* zinc-blende InSb [F-43m], (110) surface: DFT-r2SCAN adsorption energy of whole CH4 in r2SCAN -0.09 eV
* pyrochlore Sm2Ir2O7: DFT-r2SCAN density 9.69 g/cm³, energy above competing phases -16 meV/atom, states at Fermi level 0.27 per eV per atom
* O5 Sr3 Zr1 [No. 127]: DFT-HSE06 calculated least direct gap 5.11 eV, calculated band gap with spin-orbit coupling 5.08 eV
* Sr2Ca2Be3(SO4)F12 [P-4]: r²SCAN+rVV10 density 3.65 g/cm³, energy above competing phases 22 meV/atom, cohesive energy 5.44 eV/atom
* Co4 Fe1 Mn3 [No. 166]: r²SCAN, from the Fermi surface mean plasma frequency 3.12 eV
* Al2 Mg1 O6 Pt1 [No. 2]: DFT-r2SCAN shear modulus 116 GPa, Young's modulus 295 GPa
* Ge3 O16 Ti3 Zn4 [No. 2]: DFT-r2SCAN electronic permittivity by r2SCAN 4.38
* Ba4 Pd3 Rh1 [No. 164]: DFT-r2SCAN bulk modulus 42 GPa
* Be1 Dy2 Ru2 Si3 [No. 38], neutral dysprosium vacancy (VDy): DFT-r2SCAN (remark: 4f moments left out) change of the net moment by a vacancy 0.00 μB
* Al2 As1 Sb1 [No. 122]: r²SCAN+rVV10 density 4.04 g/cm³, energy above competing phases 18 meV/atom, cohesive energy 3.74 eV/atom
* Dy2 O2 S1 [No. 194], (20-21) facet: DFT-r2SCAN (remark: may be polar) surface energy 1.3 J/m²
* B3 Ni4 [No. 15]: DFT-r2SCAN density 7.60 g/cm³, energy above competing phases -16 meV/atom, cohesive energy 5.57 eV/atom, states at Fermi level 0.39 per eV per atom [experiment: density = 7.43 g/cm³ (monoclinic, theoretical density)]
* Cr1 Si1 [No. 129]: DFT-r2SCAN volume 12 Å³ per atom [experiment: Cr1 Si1 (P213): volume = 12.33 Å³/atom (diffraction)]
* C4 Ge1 Si3 [No. 31], (010) facet: r²SCAN+rVV10 surface energy 2.6 J/m²
* Cd1 I6 In2 Mg1 [No. 11], (001) facet: r²SCAN+rVV10 surface energy 0.2 J/m²
* (C6H8ON5)(NO3) [No. 2]: r²SCAN+rVV10 depth of the self-trapped hole's level 1.00 eV, hole self-trapping energy 0.42 eV
* rhombohedral Bi2Se3 [No. 166]: r²SCAN+rVV10 bulk modulus 34 GPa [experiment: bulk modulus = 53 GPa (rhombohedral tetradymite, 300 K, high-pressure powder XRD)]
* Bi1 Ru1 Se1 [No. 14]: DFT-r2SCAN volume 21 Å³ per atom
* Ca3 Ge5 Lu2 [No. 63]: DFT-r2SCAN net moment 0.0 μB per atom
* millerite (NiS), (10-10) facet, slab: large: the study of adsorption in BEEF-vdW (on RPBE's structures) spread of the adsorption energy of S over BEEF-vdW's ensemble 0.26 eV
* SrNb3O6 [P-6]: DFT-r2SCAN volume 14 Å³ per atom
* F6 Ga1 Tl1 [No. 148], (2-1-16) facet: band alignment in G0W0 (on r²SCAN's bands) (remark: about 0.7 eV more on a face of like energy) ionisation energy by G0W0 12.10 eV, electron affinity by G0W0 at the most stable face 5.58 eV
* Ni1 Ti1 Zn2 [No. 216], (331) facet, no spin: DFT-r2SCAN surface energy 1.9 J/m²
* Ag2 Mo1 O5 [No. 2]: r²SCANh net moment 0.0 μB per atom